Simulation summary

Task: estimate the r2SCAN+U result for Cu3Zn3Te2O12 (space group I213).
Answer: mean Bader basin volume (Cu) 9.8 Å³, mean Bader basin volume (Zn) 9.7 Å³, mean Bader basin volume (Te) 8.7 Å³ and mean Bader basin volume (O) 12.1 Å³

Task: estimate the r²SCAN result for Sc3Mg2Pd3 intermetallic (space group P63/mcm).
Answer: plasma frequency 2.94 eV, rms Fermi velocity 2.62 ×10⁵ m/s, resistivity times mean free path 16.6 ×10⁻¹⁶ Ω m², lowest plasma frequency 2.82 eV, highest plasma frequency 3.17 eV and resistivity times mean free path along best axis 13.8 ×10⁻¹⁶ Ω m²

Q: What does r2SCAN+rVV10 give for AgTcH2Cl8 (space group P-1)?
A: The net magnetic moment is 0.00 μB/atom.

Task: estimate the r2SCAN shifted to the HSE06 gap result for Hg7P6Br4 (space group P21/c).
Answer: refractive index at 589 nm (at 7° from c) 3.07, refractive index at 589 nm (nearly perpendicular to the bc plane) 3.09 and refractive index at 589 nm (along b) 3.10

Task: estimate the r2SCAN+rVV10 result for C14H8Cl2CuO4 (space group P21/c).
Answer: energy above hull 288 meV/atom, cohesive energy 5.23 eV/atom and density 2.03 g/cm³

Task: estimate the r2SCAN+U shifted to the HSE06 gap result for Ag2CrF7 (silver chromium fluoride) (space group C2/c).
Answer: theoretical onset above band gap 0.01 eV, onset of direct absorption at 10 per μm 0.71 eV and efficiency of an ideal solar cell 0.5 μm thick by direct absorption 21.6 %

Q: What does r²SCAN give for Sc2O3 (space group R-3)?
A: The theoretical least direct gap slope with log volume is -2.70 eV and the hydrostatic bulk modulus is 147 GPa.
In experiments on Sc2O3 (Ia-3), the bulk modulus is 154 GPa.

Q: What does r²SCAN give for Mg2Pt9Ga intermetallic (space group P4/mmm)?
A: The wavelength (dip in reflectance) is 640 nm and the reflectance (dip in reflectance) is 57 %.

Task: estimate the r²SCAN result for Hf2Rh4Pt2B (space group I4/mmm).
Answer: states at Fermi level with spin-orbit coupling 0.54 per eV per atom and cohesive energy with spin-orbit coupling 6.48 eV/atom

Q: What does r2SCAN+rVV10 shifted to the HSE06 gap give for Rb3Dy2TmTe6 (rubidium dysprosium thulium telluride) (space group C2/m) (remark: 4f levels left out)?
A: The theoretical onset above band gap is 0.99 eV, the onset of direct absorption at 10 per μm is 3.00 eV, the direct absorption at 589 nm is 0.00 per μm and the efficiency of an ideal solar cell 0.5 μm thick by direct absorption is 3.3 %.

Task: estimate the r²SCAN result for UPu2S6 (uranium plutonium sulfide) (space group Immm).
Answer: volume 22.7 Å³/atom

Q: What does r2SCAN+rVV10 give for BaLaRh intermetallic (space group R-3m)?
A: The quadrupole coupling size (La) is 17.1 MHz, the highest NQR line (La) is 3.66 MHz, the field gradient Vzz (Rh) is -2.03 ×10²¹ V/m² and the field gradient's asymmetry (Rh) is 0.00.

Task: estimate the r²SCAN result for La2SnGe (space group P21/m).
Answer: mean Bader charge (La) 1.30 e, mean Bader charge (Sn) -1.18 e and mean Bader charge (Ge) -1.41 e

Task: estimate the r²SCAN result for tin-119 Mössbauer spectra of Ca2In3Sn intermetallic (space group Pmm2).
Answer: isomer shift against CaSnO3 or SnO2 (Sn) 2.15 mm/s, quadrupole splitting (Sn) -0.43 mm/s, field gradient Vzz (Sn) 5.15 ×10²¹ V/m² and field gradient's asymmetry (Sn) 0.13

Q: What does r2SCAN + SOC give for MnFe3 intermetallic (space group Fm-3m)?
A: The orbital moments (spins along a, Mn) is -0.007 μB.

Task: estimate the r²SCAN result for UPd2Ge2 (uranium palladium germanide) (space group I4/mmm).
Answer: interband ε2 (3 eV) 9.6 and interband ε2 (5 eV) 9.3

Q: What does r²SCAN give for ScMgTi (space group P4/nmm)?
A: The elastic constant (C11) is 109 GPa, the elastic constant (C12) is 7.2 GPa, the elastic constant (C13) is 51.9 GPa, the elastic constant (C33) is 79.1 GPa, the elastic constant (C44) is 54.1 GPa and the elastic constant (C66) is 7.8 GPa.

Task: estimate the r²SCAN result for CuInCr4S8 (copper indium chromium sulfide) (space group R3m).
Answer: resistivity times mean free path along worst axis 66.7 ×10⁻¹⁶ Ω m² and spin polarisation of current 100 %

Task: estimate the r²SCAN result for LaIrAl (space group Pnma).
Answer: electrons per atom (filled shells, La 5d) 2.3, band centre from the Fermi level (filled shells, La 5d) -2.51 eV, electrons per atom (filled shells, La 4f) 0.2, band centre from the Fermi level (filled shells, La 4f) -1.92 eV, electrons per atom (filled shells, Ir 5d) 8.1 and band centre from the Fermi level (filled shells, Ir 5d) -2.68 eV

Task: estimate the r²SCAN result for Y2PdPt3Al4 intermetallic (space group P-4m2).
Answer: absorption of a small sphere in water (400 to 700 nm) 28 μm²/μm³ and absorption of a small sphere in water (700 to 1350 nm) 5.3 μm²/μm³

Q: What does r²SCAN give for CaLaY2 intermetallic (space group P4mm)?
A: The theoretical band gap is 0.00 eV.

Task: estimate the r²SCAN result for Hf4VN4 (hafnium vanadium nitride) (space group I4/m).
Answer: log moment slope with log volume 4.30 and hydrostatic bulk modulus 211 GPa

Q: What does r2SCAN+U give for PbCo2SbO6 (space group R3)?
A: The formation energy is -1.41 eV/atom.

Task: estimate the r2SCAN+U result for Cu2Fe5(PO4)6 (space group P-1).
Answer: mean Bader charge (Cu) 1.29 e, mean Bader charge (Fe) 1.95 e, mean Bader charge (P) 3.89 e and mean Bader charge (O) -1.49 e

Q: What does r²SCAN give for RbBiClF3 (space group C2/m)?
A: The energy above hull is 37 meV/atom, the cohesive energy is 3.62 eV/atom, the density is 4.55 g/cm³ and the formation energy with spin-orbit coupling is -2.371 eV/atom.

Q: What does r²SCAN give for Y4MgIr intermetallic (space group F-43m)?
A: The mean Bader charge (Y) is 1.04 e and the mean Bader charge (Ir) is -3.01 e.

Task: estimate the r2SCAN+rVV10 result for C12H10O4PbS2 (space group C2/c).
Answer: electron mass (along [101]) 2.1 m_e, electron mass (along b) 4.0 m_e and electron mass (at 9° from [10−1]) 21 m_e

Q: What does r²SCAN give for TiGa2 intermetallic (space group Cmmm)?
A: The field gradient Vzz (Ti) is 1.58 ×10²¹ V/m², the field gradient's asymmetry (Ti) is 0.65, the quadrupole coupling size (Ti) is 9.42 MHz and the highest NQR line (Ti) is 1.93 MHz.

Task: estimate the r²SCAN result for TaNbMo intermetallic (space group I4mm).
Answer: volume 17.1 Å³/atom

Q: What does r²SCAN give for ZrAl7 intermetallic (space group Fm-3m)?
A: The reflectance (450 nm) is 64 %, the reflectance (550 nm) is 69 %, the reflectance (633 nm) is 79 % and the reflectance (650 nm) is 79 %.

Q: What does r2SCAN+rVV10 give for C10H12IN3 (space group P-1)?
A: The electrons per atom (filled shells, I 5p) is 5.7 and the band centre from the valence band top (filled shells, I 5p) is -0.12 eV.

Task: estimate the HSE06 result for 3R-AgFeO2.
Answer: theoretical band gap 2.39 eV
Experimentally, AgFeO2 (R-3m) has an optical gap of 1.82 eV (3-layer polytype, powder, diffuse reflectance).